Compound; Space group; experiment; Method; Remark; Result
zinc cobalt iron oxide ZnCoFe4O8; F-43m; -; r2SCAN+U and HSE06; signs depend on the cell's orientation; piezoelectric coefficient d14 -0.2 pC/N
ordered AgAlSe0.5S1.5; C2; -; r2SCAN; signs depend on the cell's orientation; "piezoelectric coefficient d34 -9.7 pC/N; piezoelectric coefficient d36 -9.1 pC/N"
BaTeS3; Pna21; -; r2SCAN+rVV10 and r2SCAN; signs depend on the cell's orientation; "piezoelectric coefficient d15 -15.2 pC/N; piezoelectric coefficient d24 -14.5 pC/N; piezoelectric coefficient d31 0.4 pC/N; piezoelectric coefficient d32 -0.7 pC/N; piezoelectric coefficient d33 -3.7 pC/N"
Bi2Cu2O2SeS; P4mm; -; r2SCAN; signs depend on the cell's orientation; "piezoelectric coefficient d15 18.4 pC/N; piezoelectric coefficient d31 0.7 pC/N; piezoelectric coefficient d33 7.7 pC/N"
KPrSiSe4; P21; -; r2SCAN+rVV10 and r2SCAN; signs depend on the cell's orientation; "piezoelectric coefficient d14 -0.3 pC/N; piezoelectric coefficient d16 -2.5 pC/N; piezoelectric coefficient d21 0.1 pC/N; piezoelectric coefficient d22 10.8 pC/N; piezoelectric coefficient d23 -4.8 pC/N; piezoelectric coefficient d25 -0.5 pC/N"
K3B6O10Br; R3m; piezoelectric coefficient d33 6.69 pC/N (along c, on a single crystal); r2SCAN; signs depend on the cell's orientation; "piezoelectric coefficient d15 -1.9 pC/N; piezoelectric coefficient d22 -0.1 pC/N; piezoelectric coefficient d31 -2.3 pC/N; piezoelectric coefficient d33 7.2 pC/N"
manganese titanium vanadium selenide MnTiVSe4; Cm; -; r2SCAN+U and PBEsol+U; signs depend on the cell's orientation; "piezoelectric coefficient d31 -2.1 pC/N; piezoelectric coefficient d32 -3.2 pC/N; piezoelectric coefficient d33 3.7 pC/N; piezoelectric coefficient d35 10.8 pC/N"
RbPbIO6; P6_322; -; r2SCAN; signs depend on the cell's orientation; piezoelectric coefficient d14 -0.2 pC/N
La4MnOSe6; P6_3mc; -; r2SCAN and HSE06; signs depend on the cell's orientation; "piezoelectric coefficient d15 -17.4 pC/N; piezoelectric coefficient d31 1.1 pC/N; piezoelectric coefficient d33 -5.7 pC/N"
MgCr2Ge4O12; C2; -; r2SCAN+U and HSE06; signs depend on the cell's orientation; "piezoelectric coefficient d34 5.6 pC/N; piezoelectric coefficient d36 2.8 pC/N"
GaRuSbO6; P4_2nm; -; r2SCAN and HSE06; signs depend on the cell's orientation; "piezoelectric coefficient d15 1.1 pC/N; piezoelectric coefficient d31 0.1 pC/N; piezoelectric coefficient d33 0.1 pC/N"
BaAgPdF6; P1; -; r2SCAN and HSE06; signs depend on the cell's orientation; "piezoelectric coefficient d31 -2.1 pC/N; piezoelectric coefficient d32 5.1 pC/N; piezoelectric coefficient d33 -4.1 pC/N; piezoelectric coefficient d34 5.8 pC/N; piezoelectric coefficient d35 0.6 pC/N; piezoelectric coefficient d36 -0.9 pC/N"
strontium zinc titanium oxide SrZn2Ti2O7; Imm2; -; r2SCAN; signs depend on the cell's orientation; "piezoelectric coefficient d15 16.4 pC/N; piezoelectric coefficient d24 14.7 pC/N; piezoelectric coefficient d31 -6.4 pC/N; piezoelectric coefficient d32 -6.7 pC/N; piezoelectric coefficient d33 22.7 pC/N"
Mn3TeO8; P1; -; r2SCAN+U and HSE06; signs depend on the cell's orientation; "piezoelectric coefficient d11 0.5 pC/N; piezoelectric coefficient d12 0.2 pC/N; piezoelectric coefficient d13 0.0 pC/N; piezoelectric coefficient d14 0.0 pC/N; piezoelectric coefficient d15 1.4 pC/N; piezoelectric coefficient d16 1.0 pC/N"
ZnIn2SeS3; P1; -; r2SCAN+rVV10 and r2SCAN; signs depend on the cell's orientation; "piezoelectric coefficient d11 -1.1 pC/N; piezoelectric coefficient d12 0.7 pC/N; piezoelectric coefficient d13 0.2 pC/N; piezoelectric coefficient d14 7.5 pC/N; piezoelectric coefficient d15 -1.8 pC/N; piezoelectric coefficient d16 0.0 pC/N"
CsCdPO4; P2_1; -; r2SCAN; signs depend on the cell's orientation; "piezoelectric coefficient d34 7.3 pC/N; piezoelectric coefficient d36 3.3 pC/N"
Ba2NbF8; Cm; -; r2SCAN and HSE06; signs depend on the cell's orientation; "piezoelectric coefficient d11 -1.4 pC/N; piezoelectric coefficient d12 2.3 pC/N; piezoelectric coefficient d13 2.4 pC/N; piezoelectric coefficient d15 -0.4 pC/N; piezoelectric coefficient d24 -1.0 pC/N; piezoelectric coefficient d26 4.1 pC/N"
zinc chromium tin oxide ZnCr2SnO6; R3; -; r2SCAN+U and HSE06; signs depend on the cell's orientation; "piezoelectric coefficient d11 0.6 pC/N; piezoelectric coefficient d14 -0.9 pC/N; piezoelectric coefficient d15 -2.9 pC/N; piezoelectric coefficient d22 -1.3 pC/N; piezoelectric coefficient d31 -1.5 pC/N; piezoelectric coefficient d33 3.6 pC/N"
Sr2ZnAsP; Cmc21; -; r2SCAN+rVV10 and r2SCAN; signs depend on the cell's orientation; "piezoelectric coefficient d15 -2.6 pC/N; piezoelectric coefficient d24 -25.6 pC/N; piezoelectric coefficient d31 12.0 pC/N; piezoelectric coefficient d32 -82.5 pC/N; piezoelectric coefficient d33 62.7 pC/N"
SbP5; Cm; -; r2SCAN+rVV10 and r2SCAN; signs depend on the cell's orientation; "piezoelectric coefficient d31 2.9 pC/N; piezoelectric coefficient d32 -0.1 pC/N; piezoelectric coefficient d33 -12.1 pC/N; piezoelectric coefficient d35 0.5 pC/N"
zinc beryllium selenide ZnBeSe2; Pmc2_1; -; r2SCAN; signs depend on the cell's orientation; "piezoelectric coefficient d15 0.6 pC/N; piezoelectric coefficient d24 0.2 pC/N; piezoelectric coefficient d31 0.1 pC/N; piezoelectric coefficient d32 0.2 pC/N; piezoelectric coefficient d33 -0.9 pC/N"
ordered In0.25Ga0.75Se; P6_3mc; -; r2SCAN+rVV10 and r2SCAN; signs depend on the cell's orientation; "piezoelectric coefficient d15 0.4 pC/N; piezoelectric coefficient d31 -0.3 pC/N; piezoelectric coefficient d33 -0.9 pC/N"
Ba2MoO5; P1; -; r2SCAN; signs depend on the cell's orientation; "piezoelectric coefficient d21 0.1 pC/N; piezoelectric coefficient d22 0.0 pC/N; piezoelectric coefficient d23 -0.1 pC/N; piezoelectric coefficient d24 0.1 pC/N; piezoelectric coefficient d25 2.2 pC/N; piezoelectric coefficient d26 -2.5 pC/N"
BaCaMgSbAs; Cmc21; -; r2SCAN+rVV10 and r2SCAN; signs depend on the cell's orientation; "piezoelectric coefficient d15 5.7 pC/N; piezoelectric coefficient d24 9.8 pC/N; piezoelectric coefficient d31 -1.6 pC/N; piezoelectric coefficient d32 3.8 pC/N; piezoelectric coefficient d33 -0.7 pC/N"